First-principles data

| crystal | symmetry | system | expt. | theory | remark | result |
|---|---|---|---|---|---|---|
| Nb2Ca4O9 | No. 176 | - | - | PBEsol | - | mean electron effective mass 1.86 m_e |
| MoCrP2 | No. 164 | - | - | RPA@r2SCAN | - | energy relative to the P-6m2 order with 12% unlike pairs -3.720 meV/atom |
| Sn3InN | Pm-3m | - | - | PET-OMAD-S (machine-learned potential) | - | lowest optical phonon at the zone centre (negative if imaginary) -155.3 cm⁻¹ |
| CsGeF3 | No. 161 | - | - | LAK | - | volume 21.0 Å³/atom |
| BiNi4Hf4Sb3 | No. 25 | - | - | r2SCAN+rVV10 | - | volume 20.9 Å³/atom |
| BiRu2O6 | No. 162 | under biaxial strain of +3% in the (0001) plane | - | PBEsol | - | energy relative to the unstrained cell 14.90 meV/atom; mean in-plane stress, positive in tension 6.793 GPa |
| TlCaNaSi | No. 216 | - | - | PBEsol | - | lowest optical phonon at the zone centre (negative if imaginary) 62.01 cm⁻¹ |
| VFe2Al | Fm-3m | +0.5% biaxial strain in the (001) plane | - | PET-OMat-S (machine-learned potential) | without LO-TO splitting | highest zone-center phonon frequency 376 cm-1 |
| AlZn4Hf5 | No. 123 | - | - | HSE12s | - | computed band gap 0.00 eV |
| argon | No. 229 | external pressure of 2 GPa | Ar (Fm-3m) at ambient pressure: band gap 14.2 eV (exciton series limit in absorption and reflection) | LDA+SOC | - | computed band gap 8.26 eV |
| Pd3Sb | No. 221 | at the lattice parameters of Ni3Sb | - | PBEsol | - | bulk modulus 548 GPa |
| PdNiSb4 | P4/mmm | - | - | SevenNet-l3i5 (machine-learned potential) | - | formation energy -0.16 eV/atom |
| TiZr3Sr4O12 | No. 123 | external pressure of 2 GPa | - | HSE06 | - | computed band gap 3.29 eV |
| Au5Zn3 | P4/mmm | +0.5% biaxial strain in the (001) plane | - | HSE06 | - | volume 16.4 Å³/atom |
| lanthanum zirconium oxide | No. 227 | under biaxial strain of +2% in the (001) plane | - | r2SCAN | - | mean electron effective mass 1.04 m_e |
| Ni9PtFeMn | No. 99 | under biaxial strain of -1.2% in the (001) plane | - | PBEsol | - | volume 10.9 Å³/atom |
| AlLiRb2H6 | No. 225 | - | - | HSE12 | - | computed smallest direct gap 4.141 eV; hole mass (harmonic mean over directions) 0.649 m_e |
| Eu3HgSTe3 | R3m | - | - | HSE06 | - | net magnetic moment 2.62 μB/atom |
| Sc6Mg2O | No. 225 | external pressure of 1.5 GPa | - | r2SCAN | - | density of states within about 0.2 eV of the Fermi level 0.918 states/eV per atom |
| KRbP6 | No. 124 | - | - | HSE06 | - | computed band gap 1.71 eV |
| CaZn | Pnma | - | - | HISS | - | computed band gap 0.00 eV |
| AgTi2 | No. 139 | ε_[001] = -1.5%, uniaxial | - | r2SCAN | - | mean transverse strain 0.643 % |
| Cr4NbTa11 | No. 221 | ε_[111] = -1%, uniaxial | - | PET-OMat-S (machine-learned potential) | - | volume 16.6 Å³/atom |
| InGeTe2 | Fd-3m | - | - | WC | doubtful: it includes the strain energy of another functional's geometry | energy relative to the R-3m order 2.333 meV/atom |